Computed values

tetragonal PbTiO3 in P4mm, +2.4% [110] uniaxial strain, lateral dimensions fixed by DFT (PBEsol) (remark: without LO-TO splitting) → highest Γ-point phonon frequency 657 cm-1 [experiment: unstrained PbTiO3 (tetragonal perovskite, P4mm): highest zone-centre phonon = 626.8 cm⁻¹ (ceramic, 300 K, unpolarised Raman)]
TiSi3O8 in C2/m by DFT (LDA) (remark: doubtful: it includes the strain energy of another functional's geometry) → formation energy per atom -3.18 eV per atom
orthorhombic RuNiSi2 in Pmc21 by DFT (PBEsol) → Voigt–Reuss–Hill shear modulus 116.0 GPa, E_VRH 293.9 GPa, Poisson's ratio (Hill) 0.267, polycrystalline longitudinal sound velocity 7.153 km s⁻¹, speed of sound (shear waves, polycrystal) 4.034 km s⁻¹, elastic-constant Debye temperature TD 574.5 K
trigonal NiZnSn2 in P-3m1, pressurized to 7.5 GPa by DFT (PBEsol) → lowest optical phonon frequency at Γ (imaginary shown as negative) 142.7 cm-1
trigonal ordered GaSe0.75S0.25 in P3m1 by PBE+D3(BJ) (remark: without LO-TO splitting) → highest Γ-point phonon frequency 324 cm-1 [experiment: GaSe0.75S0.25 (alloy, P-6m2): highest zone-centre phonon = 324.9 cm⁻¹ (300 K, Raman scattering)]
orthorhombic ordered PbZr0.5Ti0.5O3 in Pmm2, Pm starting geometry by SevenNet-l3i5+D3(BJ) (machine-learned potential) → cell volume per atom 14.0 Å³ per atom
hexagonal ordered W0.75Mo0.25S2 in P-6m2 by r2SCAN+rVV10 → computed electronic band gap 0.91 eV [experiment: W0.75Mo0.25S2 (alloy, P63/mmc): band gap = 2.27 eV (1 layer, 300 K, scanning tunnelling spectroscopy)]
rhombohedral AlInO3 in R-3 by SevenNet-0 (machine-learned potential) → cell volume per atom 10.9 Å³ per atom